compound & space group & system & experimental value & method & result \\
\hline
rutile germanium(IV) oxide & - & - & shear modulus 150.8 GPa (rutile structure, 298 K, isotropic average), Young's modulus 378 GPa (tetragonal), C11 337.2 GPa (single crystal, ultrasonics), C12 188.2 GPa (single crystal, ultrasonics), C13 187.4 GPa (single crystal, ultrasonics) & DFT (PBEsol) & shear modulus (Hill average) 131.1 GPa; Young's modulus (Hill average) 330.2 GPa; elastic constant C11 289.2 GPa; elastic constant C12 172.1 GPa; elastic constant C13 167.5 GPa \\
zinc-blende BP & F-43m & -2% uniaxial strain along [111] & unstrained BP (F-43m): shear modulus 136 GPa, Young's modulus 324 GPa, Poisson's ratio 0.19 & DFT (PBEsol) & shear modulus (Hill average) 167.6 GPa; Young's modulus (Hill average) 383.6 GPa; energy relative to the unstrained cell 6.570 meV/atom; uniaxial stress, positive in tension -8.602 GPa; Poisson's ratio (Hill average) 0.145 \\
zincblende zinc monoselenide & F$\bar{4}$3m & - & shear modulus 29.1 GPa, Young's modulus 71 GPa (Kodak Irtran 4), C11 81 GPa (cubic, 293 K), C12 46.2 GPa, C44 40.7 GPa (cubic, single crystal, 298 K), Poisson's ratio 0.298 (isotropic average of measured elastic constants) & DFT (PBEsol) & shear modulus (Hill average) 29.11 GPa; Young's modulus (Hill average) 76.07 GPa; elastic constant C11 90.04 GPa; elastic constant C12 53.43 GPa; elastic constant C44 39.72 GPa; Poisson's ratio (Hill average) 0.307 \\
tetragonal Rh$_3$Ag & P4/mmm & - & - & MACE-MPA-0 (machine-learned potential) & shear modulus (Hill average) 75.44 GPa; Young's modulus (Hill average) 197.1 GPa; elastic constant C11 333.6 GPa; elastic constant C12 78.41 GPa; elastic constant C13 125.1 GPa; elastic constant C33 217.8 GPa \\
smithsonite (zinc(II) carbonate) & - & - & - & PET-OMAD-S (machine-learned potential) & shear modulus (Hill average) 58.07 GPa; Young's modulus (Hill average) 151.1 GPa; elastic constant C11 257.4 GPa; elastic constant C12 106.8 GPa; elastic constant C13 72.72 GPa; elastic constant C33 163.1 GPa \\
TiNbN2 & P-6m2 & - & - & MACE-MPA-0 (machine-learned potential) & shear modulus (Hill average) 139.4 GPa; Young's modulus (Hill average) 366.1 GPa; elastic constant C11 590.6 GPa; elastic constant C12 193.8 GPa; elastic constant C13 167.9 GPa; elastic constant C33 693.7 GPa \\
B1 calcium monoselenide & - & - & - & DFT (PBEsol) & shear modulus (Hill average) 34.85 GPa; Young's modulus (Hill average) 85.53 GPa; elastic constant C11 118.8 GPa; elastic constant C12 18.96 GPa; elastic constant C44 27.31 GPa; Poisson's ratio (Hill average) 0.227 \\
antiperovskite Ca$_3$PbO & - & - & - & DFT (PBEsol) & shear modulus (Hill average) 47.37 GPa; Young's modulus (Hill average) 111.4 GPa; elastic constant C11 111.1 GPa; elastic constant C12 30.43 GPa; elastic constant C44 52.75 GPa; Poisson's ratio (Hill average) 0.176 \\
zincblende indium monoantimonide & F$\bar{4}$3m & - & shear modulus 22.1 GPa (isotropic average of measured elastic constants), Young's modulus 61.9 GPa (zincblende, isotropic polycrystal average), C11 64.72 GPa (single crystal, 300 K), C12 38 GPa, C44 31.1 GPa (cubic) & DFT (PBEsol) & shear modulus (Hill average) 19.81 GPa; Young's modulus (Hill average) 51.44 GPa; elastic constant C11 60.28 GPa; elastic constant C12 33.74 GPa; elastic constant C44 25.91 GPa; highest zone-centre vibration of the computed cell 171.2 cm⁻¹ \\
CaF2-type platinum dialuminide & - & - & - & PET-OMAD-S (machine-learned potential) & shear modulus (Hill average) 45.34 GPa; Young's modulus (Hill average) 122.2 GPa; elastic constant C11 181.5 GPa; elastic constant C12 108.9 GPa; elastic constant C44 52.63 GPa; Poisson's ratio (Hill average) 0.347 \\
tetragonal InGa$_3$P$_4$ & P$\bar{4}$m2 & - & - & PET-OMAD-S (machine-learned potential) & shear modulus (Hill average) 38.36 GPa; Young's modulus (Hill average) 98.14 GPa; elastic constant C11 133.4 GPa; elastic constant C12 30.98 GPa; elastic constant C13 57.11 GPa; elastic constant C33 109.5 GPa \\
orthorhombic NbWC & Pmn2$_1$ & - & - & PET-OMAD-S (machine-learned potential) & shear modulus (Hill average) 128.4 GPa; Young's modulus (Hill average) 331.2 GPa; Poisson's ratio (Hill average) 0.290; longitudinal speed of sound in a polycrystal 5.929 km/s; transverse speed of sound in a polycrystal 3.224 km/s; elastic Debye temperature 456.1 K \\
wurtzite cadmium(II) telluride & - & - & CdTe (F-43m): shear modulus 14.2 GPa; CdTe (zincblende, F-43m): Young's modulus 37 GPa & DFT (PBEsol) & shear modulus (Hill average) 13.80 GPa; Young's modulus (Hill average) 37.30 GPa; elastic constant C11 61.01 GPa; elastic constant C12 34.98 GPa; elastic constant C13 28.19 GPa \\
half-Heusler TiNiGe & F$\bar{4}$3m & - & - & DFT (PBE) & shear modulus (Hill average) 83.14 GPa; Young's modulus (Hill average) 209.5 GPa; elastic constant C11 238.9 GPa; elastic constant C12 98.50 GPa; elastic constant C44 93.08 GPa \\
cristobalite-type boron arsenate & I$\bar{4}$ & - & - & r²SCAN+rVV10 & shear modulus (Hill average) 45.27 GPa; Young's modulus (Hill average) 108.3 GPa; elastic constant C11 124.3 GPa; elastic constant C12 -11.61 GPa; elastic constant C13 53.72 GPa \\
ZnGeN2 & R-3m & - & - & PET-MAD-S 1.6 (machine-learned potential) & shear modulus (Hill average) 102.4 GPa; Young's modulus (Hill average) 265.7 GPa; elastic constant C11 444.3 GPa; elastic constant C12 151.4 GPa; elastic constant C13 86.42 GPa; elastic constant C33 432.9 GPa \\